DFT results

With DFT-r2SCAN, we obtain for Co2 Ge1 S6 Si1 (space group P4$_2$cm, #101) an energy of formation of -0.53 eV per atom. With r²SCAN+rVV10, we obtain for Cs2MnSnTe4 (space group Fddd) an energy of formation of -0.82 eV per atom. With DFT-r2SCAN, we obtain for Hg2HfF8 (space group I-42m) a volume of 14.1 Å³ per atom. With DFT-PBE, we obtain for TiO$_2$ (titania) (space group Pnma, #62) a density of 2.61 g/cm³, an energy above competing phases of 12 meV/atom and a cohesive energy of 6.89 eV/atom. In the lab, TiO2 (phase not stated) shows a cohesive energy of 6.59 eV per atom (atomization enthalpy at 298 K, from measured heats, thermochemical cycle). In the lab, TiO2 (rutile, P42/mnm) shows a density of 4.2 g/cm³ (specific gravity). With DFT-HSE06, we obtain for As2 Nb1 P3 Ta4 (space group P6$_3$/mmc, #194) a calculated band gap of 0.00 eV. Calculations on Cu3 Fe1 S4 (space group I$\bar{4}$2m, #121) with DFT-PBE yield a net moment of 0.37 μB per atom. With DFT-PBE, we obtain for half-Heusler TiRuSb (space group F-43m) a volume of 19.4 Å³ per atom. Calculations on Au1 Nd1 Sb1 (space group P6$_3$/mmc, #194) with DFT-PBE yield a volume of 26.2 Å³ per atom. Experiment gives Au1 Nd1 Sb1 (P63/mmc) a volume of 24.94 Å³/atom (295 K, diffraction). Calculations on Mg1 S3 Th1 (space group Pnma, #62) with DFT-r2SCAN yield a density of 5.44 g/cm³, an energy above competing phases of 32 meV/atom and a cohesive energy of 5.33 eV/atom. Calculations on Sm1 Sn2 Zn1 (space group P4/nmm, #129) with DFT-r2SCAN yield a volume of 24.0 Å³ per atom. Calculations on Ba1 O7 Os2 Rb2 (space group I4/mmm, #139) with DFT-r2SCAN yield a net moment of 0.00 μB per atom. With the RPA on formation and cohesion (on PBEsol's orbitals), we obtain for LiPd2Al (space group Fm-3m) a formation energy by the RPA of -0.82 eV per atom and a cohesive energy by the RPA of 3.76 eV per atom. With DFT-PBE, we obtain for NiAs-type manganese(II) selenide a volume of 19.7 Å³ per atom. In experiments on MnSe (P63mc), the volume is 24.70 Å³/atom (diffraction). Calculations on Tl2Ra2O5 (space group Ima2) with DFT-r2SCAN yield a density of 9.13 g/cm³, an energy above competing phases of 8 meV/atom, a cohesive energy of 4.05 eV/atom and a states at Fermi level of 0.05 per eV per atom. With DFT-r2SCAN, we obtain for Na3Sn3BiSb2 (space group P63mc) an energy of formation of -0.29 eV per atom. With r²SCAN+rVV10, we obtain for C1 N2 Ta2 (space group P$\bar{3}$m1, #164) a density of 10.74 g/cm³, an energy above competing phases of 338 meV/atom and a cohesive energy of 7.60 eV/atom.